First-principles data

crystal & space group & system & method & result & experimental value \\
\hline
γ-CuI & - & - & PET-MAD-S 1.6+D3(BJ) (machine-learned potential) & atomic volume 26.6 Å^3/atom & volume 29.08 Å³/atom (diffraction) \\
W2Mo5 & - & (001) film, about 10 Å thick ({411} on the underlying cubic axes), with Ru for the outermost Mo & DFT-PBE & nearest-neighbor distance averaged over all atoms 2.625 angstrom; separation of the outermost nuclei along the surface normal 9.083 angstrom; distance from a substituted site to the nearest host atom in the film 2.551 angstrom & - \\
beta-SbO2 & C2/c & - & DFT-PBEsol & a 12.05 angstrom; b-axis lattice constant 4.874 angstrom; lattice constant c 5.396 angstrom; ρ$_{calc}$ 6.671 g/cm^3; nearest-neighbor distance averaged over all atoms 2.008 angstrom; angle β between the conventional lattice vectors a and c 104.9 degrees & a = 12.057, b = 4.835, c = 5.384 Å (single crystal, single-crystal X-ray diffraction, on the paper's own axes); SbO2 (phase not stated): density 6.47 g/cm³ (297 K) \\
TiSe$_{2}$O$_{6}$ & P2$_{1}$/c, no. 14 & tantalum dopant on a titanium site (TaTi), 1 in 4 & PET-OMat-S (machine-learned potential) & energy of substitution -0.13 eV & - \\